## Br2 H3 I1 S3 Th3 [#8]
HSE06+D3(BJ) results
lowest optical phonon at the zone centre (negative if imaginary): 60.81 cm⁻¹

## intermetallic NiAuCu2Sn8 [#139]
r²SCAN+rVV10 results
volume: 22.1 Å³ per atom

## PtTe (platinum telluride) [#166], -1.2% uniaxial strain along [1-100]
r²SCAN+D3(BJ) results
lattice constant a: 3.927 Å
lattice constant c: 20.28 Å
density: 11.77 g/cm³
mean distance to the nearest neighbour: 2.595 Å
shortest distance from Pt to its first shell of neighbours: 2.595 Å
longest distance from Pt to its first shell of neighbours: 2.724 Å
experimental value: unstrained PtTe (R-3m): a = 3.958, c = 19.819 Å (295 K, powder X-ray diffraction)

## Pb2HfO4 (lead hafnium oxide) [#135]
r²SCAN+rVV10 results
hole mass (harmonic mean over directions): 0.955 m_e

## Y2Cu2GeSn [P-6m2]
DFT (PBEsol) results
remark: without LO-TO splitting
highest zone-center phonon: 244 cm⁻¹

## O2 Sc6 Si1 Sn1 [#225]
MACE-MPA-0 (machine-learned potential) results
volume: 17.4 Å³ per atom

## As1 Bi2 Ca4 Cd2 Sb1 [#8]
r2SCAN meta-GGA results
mean distance from the Cd site to its first shell of neighbours: 3.104 Å

## ScZrP2 [R-3m]
DFT (PBEsol) results
elastic Debye temperature: 515.5 K

## intermetallic TiIrCdAl [#216]
DFT (PBEsol) results
remark: without LO-TO splitting
highest zone-center phonon: 271 cm⁻¹

## intermetallic AuCuZn4 [#12]
PET-OMat-S (machine-learned potential) results
bulk modulus: 99 GPa

## intermetallic Nb2Pd [#69], -1% biaxial strain in the (100) plane
PET-MAD-S 1.6 (machine-learned potential) results
volume: 16.8 Å³ per atom

## Ti3GaC2 [P63/mmc]
DFT (PBEsol) results
remark: without LO-TO splitting
highest zone-center phonon: 673 cm⁻¹